Calculations on tetragonal CaCuZnSn2 (I-4m2) with r2SCAN yield a spectral reflectance R(λ) at 450 nm of 56 %, a spectral reflectance R(λ) at 550 nm of 48 %, a spectral reflectance R(λ) at 633 nm of 47 % and a spectral reflectance R(λ) at 650 nm of 46 %.
Calculations on rhombohedral Li3CuFe3O8 (R-3m) with r2SCAN+U yield a formation enthalpy of -1.6 eV per atom.
Calculations on Dy2Co(SO4)2(TeO3)2 (P-1) with r2SCAN+U yield a Vzz at the Co nucleus of 10.4 ×10²¹ V/m², a Co-site field-gradient asymmetry parameter of 0.39, a magnitude of e²qQ/h at the Co site of 106 MHz, a frequency of the uppermost Co NQR line of 22.4 MHz, a Vzz at the Te nucleus of -49.2 ×10²¹ V/m² and a Te-site field-gradient asymmetry parameter of 0.12.
With r2SCAN, we obtain for Y5As4S (I4/m) a 11 component of the elastic stiffness tensor in Voigt notation of 184 GPa, a 12 component of the elastic stiffness tensor in Voigt notation of 41.6 GPa, a 13 component of the elastic stiffness tensor in Voigt notation of 27.4 GPa, a 33 component of the elastic stiffness tensor in Voigt notation of 202 GPa, a 44 component of the elastic stiffness tensor in Voigt notation of 45.9 GPa and a 66 component of the elastic stiffness tensor in Voigt notation of 59.7 GPa.
With r2SCAN, we obtain for tetragonal Ti2Pt2Ag (P4/mbm) a μ0M of 0.057 T and a spin polarization at the Fermi level of 35 %.
Calculations on cubic Mn5GaSe8 (F-43m) with r2SCAN yield an average Bader charge of Mn of 1.18 e, an average Bader charge of Ga of 1.06 e and an average Bader charge of Se of -0.87 e.
With r2SCAN, we obtain for ZnTaNbO6 (P-31c) a number of electrons in occupied 2p states per O atom of 4.9 and a centroid of the occupied O 2p PDOS (E_VBM = 0) of -2.31 eV.
With r2SCAN, we obtain for tetragonal Y2MgPt3Ge4 (P-4m2) a number of electrons in occupied 4d states per Y atom of 2.1, an occupied Y 4d band center relative to the Fermi level of -2.59 eV, a number of electrons in occupied 5d states per Pt atom of 9.0, an occupied Pt 5d band center relative to the Fermi level of -3.94 eV, a number of electrons in occupied 4s states per Ge atom of 1.4 and an occupied Ge 4s band center relative to the Fermi level of -9.14 eV.
With r2SCAN+rVV10, we obtain for monoclinic C6H14Mn2N2O10P2 (P21/c) a conduction-band effective mass of 11.00 m_e.
Calculations on tetragonal Lu2Pd2Pb (P4/mbm) with r2SCAN yield an interband ε2 at 3 eV of 12 and an interband ε2 at 5 eV of 6.3.
Calculations on cubic ScFeNiAl (F-43m) with r2SCAN yield an average volume per atom of 14 Å3/atom.
Calculations on tetragonal MgBeSi2As4 (I-4) with HSE06 yield a calculated direct gap Eg^dir of 1.79 eV and a bandgap calculated with spin–orbit coupling (SOC) of 1.69 eV.
With r2SCAN, we obtain for cubic Fe3Ir (Fm-3m) a Fermi-level density of states of 0.28 per eV per atom.
Calculations on vacancy-ordered double perovskite cesium titanium(IV) chloride with r2SCAN+rVV10 yield an average volume per atom of 29 Å3/atom. Experimentally, it has a volume of 29.64 Å³/atom (diffraction).
Calculations on K2CrCl5·H2O (Pnma) with HSE06 yield a calculated VBM–CBM gap of 4.3 eV.
With r2SCAN, we obtain for La2CuZn4Al3 (P-4m2) a real relative permittivity (n² − k²) at 633 nm of 0.15 and an imaginary permittivity ε″ at 633 nm of 22.
Calculations on monoclinic Ba2HfS4 (P21/m) with r2SCAN+rVV10 yield a minimum Hf–S interatomic distance of 2.36 Å and a minimum Ba–S interatomic distance of 3.14 Å.
With r2SCAN+rVV10, we obtain for cubic Cs2YGaI6 (Fm-3m) a formation enthalpy of -1.4 eV per atom.
Calculations on MgV2O2(BO3) (Pbam) with r2SCAN+U yield a 11 component of the elastic stiffness tensor in Voigt notation of 323 GPa, a 12 component of the elastic stiffness tensor in Voigt notation of 128 GPa, a 13 component of the elastic stiffness tensor in Voigt notation of 99.0 GPa, a 22 component of the elastic stiffness tensor in Voigt notation of 377 GPa, a 23 component of the elastic stiffness tensor in Voigt notation of 85.1 GPa and a 33 component of the elastic stiffness tensor in Voigt notation of 285 GPa.
With r2SCAN, we obtain for rhombohedral La2ZrCo9 (R-3m) a logarithmic volume derivative of the magnetic moment of 0.93 and a K of 119 GPa.
Calculations on rhombohedral AcPtH2 (R-3m) with r2SCAN yield an average Bader charge of Ac of 1.89 e, an average Bader charge of Pt of -1.12 e and an average Bader charge of H of -0.39 e.
With r2SCAN+U, we obtain for trigonal Rb3TlPu2O9 (P-3m1) a total magnetic moment per atom of 0.0 Bohr magnetons per atom.
Calculations on trirutile-type nickel(II) antimonate with r2SCAN+U yield a 11 component of the elastic stiffness tensor in Voigt notation of 260 GPa, a 12 component of the elastic stiffness tensor in Voigt notation of 169 GPa, a 13 component of the elastic stiffness tensor in Voigt notation of 138 GPa, a 33 component of the elastic stiffness tensor in Voigt notation of 432 GPa, a 44 component of the elastic stiffness tensor in Voigt notation of 102 GPa and a 66 component of the elastic stiffness tensor in Voigt notation of 199 GPa.
Calculations on orthorhombic Y2PaMoO8 (Cmmm) with r2SCAN yield an electron effective mass along [001] of 14 m_e, a me*[100] of 16 m_e and an effective mass of electrons along the crystallographic b axis of 19 m_e.